DFT results

Br2 Ni1 in R-3m by r2SCAN+rVV10 → atomic volume 23.4 A^3/atom; vs observed: volume = 24.21 Å³/atom (diffraction)
Ga2PSb in R3m, -2.4% biaxial strain in the (11-20) plane by DFT-PBE → atomic volume 24.4 A^3/atom
Au1 Cu3 Sn4 in C2/m by PET-OMat-S (machine-learned potential) → atomic volume 20.6 A^3/atom
ordered Sn0.25Si0.25Ge0.5 in Pmm2, at a pressure of 1 GPa by DFT-PBE → atomic volume 25.4 A^3/atom
Ba1 Cl1 P1 Ti1 in R3m by PW91 → atomic volume 24.3 A^3/atom
Hg1 Na3 in Fm-3m, at a pressure of 6 GPa by PET-OMat-S (machine-learned potential) → atomic volume 22.2 A^3/atom
1T-HfS2 by DFT (LDA) → atomic volume 20.7 A^3/atom
N2 Ta1 Ti1 in P4/mmm, +1.6% (001) biaxial strain by CHGNet 0.3.0 (machine-learned potential) → atomic volume 10.4 A^3/atom
ZnIn2S4 in I-4 by PBE+D3 → atomic volume 23.8 A^3/atom; vs observed: ZnIn2S4 (R3m): volume = 22.65 Å³/atom (diffraction)
D022 ZrAl3 in I4/mmm by DFT-PBEsol → atomic volume 17.3 A^3/atom
Ge1 O8 Ti2 Zr1 in P2, +1.5% [010] uniaxial strain by DFT-PBE → atomic volume 12.3 A^3/atom
ordered Hf0.5Ti0.5N in P-6m2 by DFT-PBE → atomic volume 10.7 A^3/atom
LaPt2B2C in I4/mmm by DFT-PBE → atomic volume 13.6 A^3/atom
Ti2Ta2Ru5Ni in P4mm, -3.6% uniaxial strain along [100] by DFT-PBEsol → atomic volume 14.1 A^3/atom
ordered Mg0.5Zn0.5O in P3m1, -3% [0001] uniaxial strain by rigid-ion Morse (force field) → atomic volume 11.7 A^3/atom
Al1 Ga2 P3 in I-4m2 by DFT-r2SCAN → atomic volume 20.6 A^3/atom